Crystal & Symmetry & System & Method & Remark & Result & lab value \\
\hline
ordered AlAs$_{0.125}$P$_{0.875}$ & P3m1 & - & PBEsol & - & orientationally averaged effective hole mass (harmonic average) 0.410 m₀; ΔH$_{mix}$ relative to AlAs (P63mc) and AlP (P63mc) 2.397 meV atom⁻¹ & - \\
Bi$_2$Ag$_2$K$_3$Cs & Pm & - & PBE & - & mean K–neighbor distance (15 nearest neighbors) 4.099 Å; mean Cs–neighbor distance (15 nearest neighbors) 4.098 Å & - \\
In3Al2P4Sb & Cm & - & PBEsol & - & cell volume per atom 24.8 Å^3/atom & - \\
alpha-quartz germania & - & - & PBE & - & cell volume per atom 14.2 Å^3/atom & volume = 13.53 Å³/atom (diffraction) \\
BiCoZr & F$\bar{4}$3m & (110) slab, 4.4 Å film & r2SCAN & - & calculated E$_{gap}$ 0.32 eV & - \\
ordered Sn$_{0.5}$Si$_{0.5}$O$_2$ & Pc & neutral interstitial oxygen, 24-atom cell & r2SCAN & doubtful & maximum atomic displacement in the host lattice 0.763 Å & - \\
tetragonal BaCaHf2O6 & I-42m & - & r²SCAN+D3(BJ)-ATM & - & calculated E$_{gap}$ 4.72 eV & - \\
IrRu$_2$TiO$_8$ & Cmm2 & - & LAK & - & average DOS within approximately ±0.4 eV of the Fermi level 0.479 states/eV per atom & - \\
Ga$_6$InAlP$_2$As$_6$ & Cm & - & LDA & - & density 5.017 g/cm3; mean nearest-neighbor separation 2.402 Å; cell length a 13.77 Å; length of lattice vector b 7.934 Å; c-axis length 7.950 Å; β (conventional cell) 125.2 degrees & - \\
PtHfSe$_2$Te$_2$ & Pm & 2D form, 1 layer & optB88-vdW & - & average DOS within approximately ±0.2 eV of the Fermi level 0.227 states/eV per atom & - \\
HfTiCN & P4/mmm & under +0.5% of biaxial strain in the (001) plane (on the ordered crystal's own axes) & PBEsol & - & average DOS within approximately ±0.4 eV of the Fermi level 0.292 states/eV per atom & - \\
1T-tin diselenide & - & 2D form, 2 layers & LDA & - & energy of cleavage 0.21 J m⁻² & - \\